With PW91, we obtain for In2GaSb3 (Pm) (+3% uniaxial strain along [001], other dimensions held) a calculated band gap of 0.00 eV.
Calculations on marcasite-type osmium diantimonide ([100] axis strained uniaxially by +2%) with GLLB-SC yield a harmonic average of the effective mass of holes over crystal directions of 0.378 mₑ.
With LDA, we obtain for Ga$_{3}$PAsSb (P3m1) (remark: without LO-TO splitting) a highest phonon wavenumber at q = 0 (without LO–TO splitting) of 359 cm⁻¹.
Calculations on Fe4Co2PtNi (Amm2) (-3.6% uniaxial strain along [100], other dimensions held) with PBE yield a density of states within about 0.2 eV of the Fermi energy of 0.726 states/eV per atom, a spin polarization near the Fermi level of -56.50 % and a largest single-site spin moment (m$_{max}$) of 2.725 μ_B.
Calculations on ordered Ge$_{0.8125}$Si$_{0.1875}$ (P3m1) with PBEsol yield a unit-cell parameter a of 3.967 Å, a c-axis lattice parameter of 26.03 Å, a density of 4.813 g/cm3 and an average nearest-neighbor distance of 2.424 Å.
With PBEsol, we obtain for wurtzite indium monoarsenide (under biaxial strain of -1% in the (0001) plane) a softest optical mode frequency at q = 0 (negative if unstable) of 36.87 cm⁻¹.
With revPBE, we obtain for ZnPb$_{3}$ (P6$_{3}$/mmc) a density of states within about 0.2 eV of the Fermi energy of 0.498 states/eV per atom and a relative energy vs. the Fm-3m polymorph of -0.95 meV atom⁻¹.
Calculations on Ge$_{2}$BiSbS$_{5}$ (R3m) ([1-100] axis strained uniaxially by +4.5%) with rev-vdW-DF2 yield a unit-cell parameter a of 3.985 Å, a c-axis lattice parameter of 48.31 Å, a density of 4.919 g/cm3, an average nearest-neighbor distance of 2.628 Å, a d$_{min}$(Bi–first shell) of 2.699 Å and a longest Bi bond length in the first coordination shell of 3.013 Å.
Calculations on In4GaAs2Sb3 (R3m) with LDA yield a mean atomic volume of 30.3 Å³ per atom.
With r2SCANh, we obtain for ordered PbHf$_{0.5}$Ti$_{0.5}$O$_{3}$ (Fm-3m) (under biaxial strain of +2% in the (001) plane) a calculated band gap of 3.46 eV.
Calculations on Al2SbAs (Ima2) with HSE06 yield a calculated band gap of 1.22 eV.
With PBEsol, we obtain for VSi$_{5}$C$_{6}$ (P3m1) (spin-restricted) a mean atomic volume of 10.5 Å³ per atom.
Calculations on In$_{6}$PAs$_{2}$Sb$_{3}$ (Pm) with PET-MAD-S 1.6 (machine-learned potential) yield a polycrystalline shear modulus in the Voigt-Reuss-Hill approximation of 22.81 GPa and a VRH-averaged elastic modulus E of 59.36 GPa.
Calculations on Sc$_{2}$AlN$_{3}$ (Imm2) (fixed In$_{2}$AlN$_{3}$ cell) with LAK (remark: doubtful) yield a m$_{e}$* of 1.03 mₑ.
Calculations on monoclinic MnSb2S4 (C2/m) with rev-vdW-DF2 yield a total magnetic moment per atom of 0.71 μB per atom.
In experiments on Fe (Im-3m), the bulk modulus is 166.4 GPa (body-centered cubic, ultrasonic). With BLYP, we obtain for bcc elemental iron (Im-3m) a compression modulus of 161 GPa.